Hg4SSe2Te in P3m1 | PBE+D3(BJ) | average volume per atom 30.0 Å³ per atom
Ge3Si in R3m, -2.25% biaxial strain in the (0001) plane | LDA | average volume per atom 20.8 Å³ per atom
Al₄ZrC₄ in P3̄m1, no. 164, [11̄00] axis strained uniaxially by -1% | GGA-PBE | average volume per atom 11.9 Å³ per atom
Zn3HgSSe2Te in Pm | GGA-PBE | average volume per atom 25.8 Å³ per atom
CoAl in Pmm2, started as Pmm2 | GGA-PBE | average volume per atom 12.2 Å³ per atom
MoSeTe in P-3m1, -1.2% biaxial strain in the (0001) plane | PET-OMAD-S+D3(BJ) (machine-learned potential) | average volume per atom 20.4 Å³ per atom
In₃GaTe₄ in P3m1, no. 156, +2% isotropic strain within the (0001) plane | LDA | average volume per atom 34.0 Å³ per atom
WS₂ in P6₃/mmc, no. 194 | CHGNet 0.3.0+D3(BJ) (machine-learned potential) | average volume per atom 17.8 Å³ per atom; vs measured: volume = 17.68 Å³/atom (diffraction)
InGaAlP3 in P3m1 | rSCAN | average volume per atom 22.0 Å³ per atom
WMoSe4 in Pmma, +1% biaxial strain in the (100) plane | MACE-MPA-0+D3(BJ) (machine-learned potential) | average volume per atom 20.9 Å³ per atom
rhombohedral InSe | PET-OMAD-S+D3(BJ) (machine-learned potential) | average volume per atom 27.3 Å³ per atom
Sn2GeSi in Pm, -2% uniaxial strain along [001] | LDA | average volume per atom 26.9 Å³ per atom